{"formula": "Ni₁₂AlBi₃", "sg": "P4/mmm, No. 123", "xc": "r2SCAN+rVV10", "formation energy [eV/atom]": 0.1}
{"formula": "Be₂SnSiPAs₃", "sg": "P1, No. 1", "xc": "N12", "remark": "doubtful: it includes the strain energy of another functional's geometry", "formation energy [eV/atom]": -0.2}
{"formula": "Pb₄SnS₄Te", "sg": "I4mm, No. 107", "case": "uniaxially strained by +1% along [100]", "xc": "DFT (PBEsol)", "atomic volume [Å³/atom]": 28}
{"formula": "Au2SnTe3", "sg": "Cmc21", "xc": "r2SCAN meta-GGA", "density of electronic states g(E) within roughly 0.4 eV on either side of the Fermi level [states/eV per atom]": 0.288}
{"formula": "WRe₂S₄Se₂", "sg": "P6̄m2, No. 187", "xc": "rev-vdW-DF2", "remark": "doubtful", "degree of spin polarisation around E_F [%]": 9.45, "maximum local spin moment [Bohr magnetons]": 0.334}
{"formula": "ordered Sn₀.₆₂₅Ge₀.₃₇₅O", "sg": "I4mm, No. 107", "case": "cell parameters taken from Pb₅Ge₃O₈", "xc": "HSE06 hybrid DFT", "theoretical band-gap energy [eV]": 1.7}
{"formula": "Mg3Cd2ZnTe6", "sg": "P3m1", "xc": "HSE06 hybrid DFT", "atomic volume [Å³/atom]": 33}
{"formula": "ordered Sr₀.₈Ba₀.₂S", "sg": "I4/mmm, No. 139", "xc": "PET-OMat-S (machine-learned potential)", "remark": "without LO-TO splitting", "maximum zone-center phonon frequency (no LO-TO splitting) [cm^-1]": 257}
{"formula": "CrIrTe", "sg": "Cmcm", "case": "at 4 GPa", "xc": "r2SCAN+D3(BJ)", "density of electronic states g(E) within roughly 0.2 eV on either side of the Fermi level [states/eV per atom]": 0.366, "G_Hill [GPa]": 70.43, "polycrystalline Young's modulus (Hill) [GPa]": 168.9, "Poisson's ratio ν_H in the Hill approximation": 0.199}
{"formula": "YTiPt2", "sg": "P4/mmm", "case": "on the lattice of YHfPt2", "xc": "r2SCAN meta-GGA", "average nearest-neighbor distance [Å]": 2.859, "average of the 8 shortest interatomic distances from the Ti site [Å]": 2.749}
{"formula": "BaCa₃Rh₆Cu₂", "sg": "R3m, No. 160", "case": "uniaxially strained by -1.2% along [0001]", "xc": "SOGGA11", "density of electronic states g(E) within roughly 0.4 eV on either side of the Fermi level [states/eV per atom]": 0.949}
{"formula": "Hf₆CoTe₂", "sg": "P6̄2m, No. 189", "xc": "DFT (PBEsol)", "density of electronic states g(E) within roughly 0.2 eV on either side of the Fermi level [states/eV per atom]": 0.541, "G_Hill [GPa]": 73.26, "polycrystalline Young's modulus (Hill) [GPa]": 186.2, "second-order elastic constant C11 [GPa]": 226.1, "second-order elastic constant C12 [GPa]": 94.18, "second-order elastic constant C13 [GPa]": 90.31}
{"formula": "Sr₄RhAg₃", "sg": "R3̄m, No. 166", "xc": "r2SCAN+rVV10", "density of electronic states g(E) within roughly 0.2 eV on either side of the Fermi level [states/eV per atom]": 0.529}
{"formula": "NbHfPt₂Se₈", "sg": "C2/m, No. 12", "xc": "HSE06 hybrid DFT", "theoretical band-gap energy [eV]": 0.0}
{"formula": "C₁₆H₁₁BrO", "sg": "P2₁/c, No. 14", "xc": "HSE06+D3", "lattice parameter a [Å]": 9.144, "unit-cell edge length b [Å]": 8.182, "c-axis length [Å]": 17.60, "density ρ [g/cm3]": 1.616, "average nearest-neighbor distance [Å]": 1.176, "β angle of the conventional unit cell [deg]": 110.9}
{"formula": "α-Y2Si2O7", "sg": "P-1", "case": "+1% uniaxial strain along [001]", "xc": "r2SCAN meta-GGA", "longest Y–X distance (X = first-shell neighbor) [Å]": 2.833, "⟨ε_⊥⟩ [%]": -0.265}
{"formula": "Ti₃Pt₄Bi₄", "sg": "I4̄2m, No. 121", "xc": "r2SCAN meta-GGA", "electron band mass [mₑ]": 0.41}
{"formula": "GaBiS₂", "sg": "R3̄m, No. 166", "xc": "MACE-MPA-0 (machine-learned potential)", "remark": "without LO-TO splitting", "maximum zone-center phonon frequency (no LO-TO splitting) [cm^-1]": 220}
{"formula": "RuAl₃", "sg": "P6₃/mmc, No. 194", "xc": "DFT-LDA", "atomic volume [Å³/atom]": 15}
{"formula": "PdNi₂Co₂In", "sg": "P3m1, No. 156", "xc": "DFT (PBEsol)", "density ρ [g/cm3]": 9.955, "average nearest-neighbor distance [Å]": 2.457, "lattice parameter a [Å]": 4.117, "c-axis length [Å]": 5.187, "average of the 14 shortest interatomic distances from the Co site [Å]": 2.706}
{"formula": "LaScPtPdZn4", "sg": "Amm2", "xc": "vdW-DF-C09", "remark": "doubtful: it includes the strain energy of another functional's geometry", "formation energy [eV/atom]": -0.6}
{"formula": "C₆H₆O₇", "sg": "P2₁2₁2₁, No. 19", "case": "at a pressure of 2 GPa", "xc": "r2SCAN+D3(BJ)", "remark": "doubtful", "electron band mass [mₑ]": 4.80}
{"formula": "Zr₃CuN", "sg": "Cmcm, No. 63", "xc": "BEEF-vdW", "theoretical band-gap energy [eV]": 0.0}
{"formula": "In₃S₄", "sg": "Cmmm, No. 65", "xc": "DFT (PBEsol)", "atomic volume [Å³/atom]": 22, "experiment": "In3S4 (Fd-3m): volume = 22.02 Å³/atom (diffraction)"}
{"formula": "MnSTe", "sg": "F4̄3m, No. 216", "xc": "DFT (PBEsol)", "atomic volume [Å³/atom]": 18}
{"formula": "NiAu₂", "sg": "I4/mmm, No. 139", "xc": "r2SCAN meta-GGA", "atomic volume [Å³/atom]": 15}
{"formula": "GdNdO₂", "sg": "R3̄m, No. 166", "xc": "SevenNet-0 (machine-learned potential)", "formation energy [eV/atom]": -2.8}
{"formula": "ordered HfSe₁.₂₅S₀.₇₅", "sg": "Pm, No. 6", "case": "Pm-ordered, unlike-pair fraction 33%", "xc": "optB86b-vdW", "remark": "doubtful: it includes the strain energy of another functional's geometry", "formation energy [eV/atom]": -1.5}
{"formula": "Mg₃La₃RuPd₂", "sg": "P6̄2m, No. 189", "xc": "r2SCAN meta-GGA", "density ρ [g/cm3]": 6.284, "average nearest-neighbor distance [Å]": 2.909, "lattice parameter a [Å]": 7.562, "c-axis length [Å]": 4.288, "average of the 9 shortest interatomic distances from the Ru site [Å]": 2.867}
{"formula": "MgAsP", "sg": "C222, No. 21", "case": "shear strain of +2.25% between the [001] and [010] directions", "xc": "HSE06 hybrid DFT", "theoretical lowest direct bandgap [eV]": 1.751, "median energy of optical excitations [eV]": 4.956, "E_strain [meV atom⁻¹]": 1.099, "τ [GPa]": 0.684}
{"formula": "Ta₅VCr₂", "sg": "I4/mmm, No. 139", "case": "+4.5% isotropic strain within the (110) plane", "xc": "r2SCAN meta-GGA", "density of electronic states g(E) within roughly 0.2 eV on either side of the Fermi level [states/eV per atom]": 1.154, "E_strain [meV atom⁻¹]": 50.87, "mean in-plane stress σ_∥ (positive = tensile) [GPa]": 12.03}
{"formula": "ordered Hf₀.₅Zr₀.₅Fe₂", "sg": "F4̄3m, No. 216", "case": "cell parameters taken from HfFe₄Pd", "xc": "r2SCAN meta-GGA", "second-order elastic constant C44 [GPa]": 119.5, "maximum local spin moment [Bohr magnetons]": 2.304, "Poisson's ratio ν_H in the Hill approximation": 0.270, "polycrystalline longitudinal sound velocity [km/s]": 5.760, "transverse elastic wave velocity in the polycrystal [km/s]": 3.235, "Debye temperature Θ_D from the average sound velocity [K]": 447.9}